DFT results

WC run on AlN2Sc (11-20) surface (P3m1), 5.0 Å thick film finished: calculated VBM–CBM gap = 1.84 eV
PBE0@PBE run on RbKSn2O3 (R-3m) finished: calculated VBM–CBM gap = 2.28 eV
PBE0@PBE run on CaPbTe2 (11-20) surface (R-3m), 6.8 Å thick film finished: calculated VBM–CBM gap = 1.61 eV
GGA-PBEsol run on Cd2O4Sn (Pbam) finished: calculated VBM–CBM gap = 0.49 eV
HSE06@PBE run on Al4MgO8Zn (F-43m) finished: calculated VBM–CBM gap = 6.37 eV
GGA-PBEsol run on Ti, (10-10) film, about 10 Å thick, with Ta for the outermost Ti finished: calculated VBM–CBM gap = 0.00 eV
GGA-PBEsol run on GaInN4Sc2 (010) surface (P2_1/m), 6.3 Å thick film finished: calculated VBM–CBM gap = 0.78 eV
PBE+rVV10L run on β-MoTe2, isolated sheet, N = 3 layers finished: calculated VBM–CBM gap = 0.00 eV [experimental value: MoTe2 (P21/m): band gap 0.01 eV (film, 1 layer, Arrhenius fit of resistance near charge neutrality)]
HSE06@PBE run on CaNa5P3Sr (100) surface (I-4m2), 9.9 Å thick film (remark: doubtful: the step to a band edge, which was taken from another method's bands, may not hold here) finished: calculated VBM–CBM gap = 0.61 eV
GGA-PBEsol run on rock-salt SnSe (Fm-3m), (001) surface, 6.0 Å film finished: calculated VBM–CBM gap = 0.68 eV [experimental value: bulk SnSe (orthorhombic layered (GeS type), Pnma): band gap 0.8 eV (single crystal, 300 K, optical reflectance)]
HSE06@PBE run on GaInSeTe (R3m), isolated sheet, 1 ML finished: calculated VBM–CBM gap = 1.03 eV
HSE06@PBE run on MoSeTe (P-3m1), isolated sheet, N = 2 layers finished: calculated VBM–CBM gap = 1.49 eV
GLLB-SC run on SnSi3 (R3m), (11-20) surface, 6.0 Å film, hydrogen-capped finished: calculated VBM–CBM gap = 2.29 eV
HSE06@PBE run on hexagonal GaInO3 (10-10) surface (P6_3/mmc), 5.8 Å thick film finished: calculated VBM–CBM gap = 2.87 eV [experimental value: bulk GaInO3 (β-Ga2O3 type, C2/m): band gap 3.3 eV (approximate)]
HSE06@PBE run on wurtzite CdSe (11-20) surface (P6_3mc), 6.4 Å thick film finished: calculated VBM–CBM gap = 2.52 eV [experimental value: bulk CdSe (wurtzite, P63mc): band gap 1.73 eV]
DFT-LDA run on CoFe2 (Cmmm), (010) surface, 5.9 Å film finished: calculated VBM–CBM gap = 0.00 eV
HSEsol run on PtS4Sn, isolated sheet finished: calculated VBM–CBM gap = 2.12 eV
GGA-PBE run on CoMn (11-20) surface (P-6m2), 4.9 Å thick film (remark: doubtful) finished: calculated VBM–CBM gap = 0.00 eV
DFT-LDA run on CoGa3 (100) surface (P4_2/mnm), 15.7 Å thick film finished: calculated VBM–CBM gap = 0.00 eV [experimental value: bulk CoGa3 (tetragonal, P42/mnm): band gap 0 eV (a metal, no gap)]
HSE06@PBE run on In6SSe4Te (Cm), isolated sheet, N = 2 layers finished: calculated VBM–CBM gap = 1.60 eV
HSE06@PBE run on alpha-GaLiO2 (R-3m) finished: calculated VBM–CBM gap = 6.18 eV [experimental value: GaLiO2 (Pna21): band gap 5.2 eV]
r2SCAN meta-GGA run on O2PbSn (P4mm) finished: calculated VBM–CBM gap = 0.90 eV
DFT-LDA run on Ni (Im-3m) finished: calculated VBM–CBM gap = 0.00 eV [experimental value: Ni (Fm-3m): band gap 0 eV (a metal, no gap)]
vdW-DF-cx run on GeScSbSe4 (R3m) finished: calculated VBM–CBM gap = 0.00 eV